First-principles data

With PBE, we obtain for HfSi2N4 (Cc) (-1.2% uniaxial strain along [100]) (remark: doubtful) a harmonic mean of the directional hole effective masses of 2.405 m0.
Calculations on Zr2Fe4SnC (P4/mmm) with PBEsol yield a minimum optical phonon frequency ω_min at the Γ point (imaginary modes negative) of -318.7 cm⁻¹.
Calculations on Ir3RuSi8 (C2/m, no. 12) with PET-OMat-S (machine-learned potential) yield a bulk modulus B of 182 GPa.
With PBEsol, we obtain for HfZn4SiO8 (I-4, no. 82) a formation energy from the elements of -2.1 eV per atom.
With WC, we obtain for Al (Fm-3m) an average DOS within approximately ±0.2 eV of the Fermi level of 0.391 states/eV per atom.
Calculations on Co7W (P4/mmm, no. 123) with WC yield an average DOS within approximately ±0.2 eV of the Fermi level of 0.962 states/eV per atom, a spin polarisation of the electronic states near the Fermi level of -53.55 % and a largest on-site spin moment of 1.851 Bohr magnetons.
Calculations on ReTiS3Se (P3m1, no. 156) with PBE+D3(BJ) yield a formation energy from the elements of -0.8 eV per atom.
With HSE06@PBE, we obtain for kalsilite (AlKSiO4) (P6_3, no. 173) (-3% equibiaxial strain in (11-20), other strain components zero) a calculated energy gap of 6.4 eV.
With PBE, we obtain for ZnCdMg2O4 (Pm, no. 6) a calculated energy gap of 1.2 eV.
Calculations on Cu2VSc (P4/mmm, no. 123) with SevenNet-l3i5 (machine-learned potential) yield a formation energy from the elements of 0.0 eV per atom.
With PET-MAD-S 1.6 (machine-learned potential), we obtain for ordered W0.5Mo0.5O2 (P2_1/c, no. 14) a volume of 11 Å³ per atom.
Calculations on fcc Au with PBEsol yield an average DOS within approximately ±0.2 eV of the Fermi level of 0.286 states/eV per atom, a mean Fermi speed of 13.34 10⁵ m/s, a shear modulus (VRH average) of 25.35 GPa, an isotropic Young's modulus in the Voigt–Reuss–Hill (VRH) scheme of 72.52 GPa, an elastic stiffness coefficient c11 of 192.7 GPa and an elastic stiffness coefficient c12 of 164.7 GPa. Experimentally, Au (Fm-3m) has a shear modulus of 27 GPa, a Young's modulus of 79 GPa, a C11 of 187 GPa (fcc, single crystal) and a C12 of 157 GPa (fcc).
With PBE, we obtain for fluorite-type BaF2 (under uniaxial strain of -0.8% in the [111] direction) a static dielectric constant ε_0 of 9. When unstrained BaF2 (Fm-3m) is measured, the static permittivity is 7.32.
Calculations on Cr2Mo5 (Fmmm, no. 69) (-1% biaxial strain parallel to (001)) with PBEsol yield a volume of 14 Å³ per atom.
With PET-OMat-S (machine-learned potential), we obtain for RhNiCuAl3 (Amm2) a formation energy from the elements of -0.6 eV per atom.
With PBEsol, we obtain for SnSe2 (Fd-3m) a volume of 26 Å³ per atom. When SnSe2 (P-3m1) is measured, the volume is 25.73 Å³/atom (diffraction).
With PBEsol, we obtain for NbTaLi2O6 (R-3, no. 148) (+0.8% biaxial strain parallel to (0001)) an electron band mass of 0.61 m0.
Calculations on Al3Ag2Ni (P4/mmm, no. 123) with PET-OMat-S (machine-learned potential) yield a volume of 15 Å³ per atom.
With PBEsol, we obtain for AlGaIn2Se6 (Cm, no. 8) a crystal density of 5.529 g/cm^3, an average nearest-neighbor distance ⟨d_NN⟩ of 2.527 angstrom, a unit-cell parameter a of 16.32 angstrom, a b-axis lattice constant of 3.928 angstrom, a c lattice constant of 7.683 angstrom and a cell angle beta (conventional cell) of 102.7 deg.
Calculations on Ga4PAsSb2 (Cm, no. 8) (-3% equibiaxial strain in (001), other strain components zero) with PBE yield a calculated E_g (direct) of 0.153 eV.
Calculations on ordered Zr0.25Ti0.75O2 (P2, no. 3) (under uniaxial strain of -1.6% in the [001] direction) with GFN1-xTB (tight binding) yield a volume of 10 Å³ per atom.
With PBE, we obtain for Sn3ZnTe4 (Pm-3m, no. 221) a volume of 31 Å³ per atom.
With PBE, we obtain for Zr2SrBaO6 (R3m, no. 160) a volume of 15 Å³ per atom.
Calculations on Cd3Mg4O7 (Imm2) (-1% uniaxial strain along [010]) with PBEsol yield a harmonic mean of the directional hole effective masses of 1.428 m0, an energy relative to the unstrained structure of 0.432 meV/atom and a uniaxial stress (tension positive) of -0.943 GPa.